ordered Si<sub>0.125</sub>Ge<sub>0.875</sub> (space group P-43m, No. 215) by r²SCAN -> volume 22.4 Å³ per atom
Cd<sub>2</sub>ZnS<sub>2</sub>Se (space group Imm2, No. 44) by PET-MAD-S 1.6 (machine-learned potential) -> volume 24.4 Å³ per atom
ordered Cd<sub>0.5</sub>Hg<sub>0.5</sub>Te (space group P3m1, No. 156) by Stillinger-Weber (force field) -> volume 33.8 Å³ per atom
1T-tantalum(IV) sulfide by PBE+D3(BJ) -> volume 18.5 Å³ per atom [measured: TaS2 (Fmm2): volume 35.06 Å³/atom (diffraction)]